Computed values

At the revPBE level, Cd₂Zn₂Se₃Te (space group Pmm2) (remark: doubtful: it includes the strain energy of another functional's geometry) shows a formation energy of -0.59 eV/atom.

According to rev-vdW-DF2, ZnSnO2 (space group P4/nmm) (at 4 GPa) has a lattice constant a of 3.907 Å, a lattice constant c of 8.423 Å, a density of 5.580 g/cm³, a mean distance to the nearest neighbour of 2.121 Å, a shortest distance from Sn to its first shell of neighbours of 2.249 Å and a longest distance from Sn to its first shell of neighbours of 2.249 Å.

According to WC, MgZnO2 (space group P3m1) (-1.5% biaxial strain in the (0001) plane) has an energy relative to the unstrained cell of 3.865 meV/atom and a mean in-plane stress, positive in tension of -3.130 GPa.

According to GGA-PBEsol, hexagonal diamond silicon (+0.5% (101̄0) biaxial strain) (remark: without LO-TO splitting) has a highest zone-center phonon of 501 cm-1. In experiments on unstrained Si (4-layer polytype, P63/mmc), the highest zone-centre phonon is 516 cm⁻¹ (powder, Raman at room temperature).

According to PW91, PtCu (space group R-3m) (on the lattice of PtAg) (remark: doubtful) has a density of states within about 0.2 eV of the Fermi level of 0.472 states/eV per atom.

According to GGA-PBEsol, TaSi2 (space group P6/mmm) has an energy relative to the P6222 structure of 499.7 meV/atom.

According to GGA-PBEsol, CoCu (space group Pmmn) has a bulk modulus of 193 GPa.

According to AM05, SnGe3Te4 (space group C2/m) has a calculated band gap of 0.16 eV.

At the GGA-PBEsol level, PdAs₂O₆ (palladium metaarsenate) (space group P3̄1m) shows a density of states within about 0.2 eV of the Fermi level of 0.437 states/eV per atom.

According to LDA, PtAuRuAl (space group Pmmm) (pressure: 9 GPa) has a density of states within about 0.2 eV of the Fermi level of 0.831 states/eV per atom and a mean Fermi velocity of 3.918 10⁵ m/s.

According to GGA-PBEsol, CeLaSb₂Te₂ (space group P4mm) (ε_[100] = -1%, uniaxial) has a lattice constant c of 9.270 Å, a density of 7.439 g/cm³, a mean distance to the nearest neighbour of 3.144 Å, a shortest distance from Ce to its first shell of neighbours of 3.169 Å, a longest distance from Ce to its first shell of neighbours of 3.308 Å and a mean transverse strain of 0.328 %.

At the GGA-PBE level, hexagonal Li3Sb (space group P63/mmc) shows an elastic constant C33 of 73.42 GPa and an elastic constant C44 of 15.89 GPa.

At the HSE level, Sn₄GeS₃Te₂ (space group R3m) (+1% (0001) biaxial strain) (remark: doubtful: the step to a band edge, which was taken from another method's bands, may not hold here) shows a calculated smallest direct gap of 0.262 eV.

At the optB88-vdW level, LaPdInO₄ (space group I4mm) (pressure: 16 GPa) (remark: doubtful) shows a density of states within about 0.2 eV of the Fermi level of 0.077 states/eV per atom.

At the GW (G0W0@PBE) level, In₂GaP₂As (space group Imm2) shows a calculated band gap of 0.75 eV.

At the MACE-MPA-0 (machine-learned potential) level, Sr₂BiTaO₆ (space group P4/mmm) shows a volume of 15.6 Å³/atom.

According to GW (G0W0@PBE), La₂BiF₂Cl (space group P4mm) has a calculated band gap of 0.44 eV.

At the PET-OMat-S (machine-learned potential) level, CdZn₃STe₃ (space group Pm) (+2% (001) biaxial strain) shows a volume of 29.2 Å³/atom.

At the LDA level, GeBi₄Te₇ (space group P3̄m1) (+1% equibiaxial strain in (0001), other strain components zero) shows a calculated smallest direct gap of 0.319 eV. In the lab, unstrained GeBi4Te7 (P-3m1) shows a band gap of 0.21 eV (powder, temperature dependence of resistivity in the intrinsic region).

According to GGA-PBEsol, a sheet of SnTiS2Se2 has a density of states within about 0.2 eV of the Fermi level of 0.209 states/eV per atom.

According to PET-OMAD-S (machine-learned potential), Sn7Si5 (space group P3m1) (at 1.5 GPa) has a volume of 27.2 Å³/atom.

According to GGA-PBE, Y10FeAl3 (space group P63/mmc) has a lattice constant a of 9.517 Å and a lattice constant c of 9.614 Å.

At the GGA-PBEsol level, SnMoS5 (space group Pmn21) shows a formation energy of -0.15 eV/atom.

According to RPBE+U, ordered Sn₀.₅Si₀.₅O₂ (space group Cmmm) has an electron effective mass of 0.25 m_e.

At the GGA-PBEsol level, GaAl2N3 (space group P3m1) (+2% uniaxial strain along [0001]) shows a volume of 10.9 Å³/atom.

According to vdW-DF, a 2D form of GeBiSbS₄ (in-plane uniaxial ε = +4%, ⊥ shortest lattice translation) (remark: doubtful) has a work function of 6.35 eV.

According to GGA-PBE, HfSiO4 (space group F-43m) (on the lattice of GeSiO4) (remark: doubtful) has a calculated band gap of 4.94 eV. As measured, unstrained HfSiO4 (amorphous) has a band gap of 6.0 eV.

At the GGA-PBEsol level, NaCO2 (space group P21/c) (-1% uniaxial strain along [010]) shows a static dielectric constant of 5.7.

At the GGA-PBEsol level, CdTe (cadmium telluride) (-1% (001) biaxial strain) shows a lowest optical phonon at the zone centre (negative if imaginary) of 142.7 cm⁻¹.

At the SevenNet-0 (machine-learned potential) level, ordered GaP₀.₅Sb₀.₅ (space group P3m1) (+2% equibiaxial strain in (0001), other strain components zero) shows an energy relative to the unstrained cell of 5.872 meV/atom and a mean in-plane stress, positive in tension of 1.767 GPa.

According to LDA, CuBiAsCl (space group P3m1) has a calculated band gap of 0.60 eV.

According to GGA-PBEsol, Bi₂PbTiO₆ (space group Pmm2) has a density of 7.593 g/cm³, a mean distance to the nearest neighbour of 2.066 Å, a lattice constant a of 3.657 Å, a lattice constant b of 7.709 Å, a lattice constant c of 5.966 Å and a mean distance from the Ti site to its 5 nearest neighbours of 1.923 Å.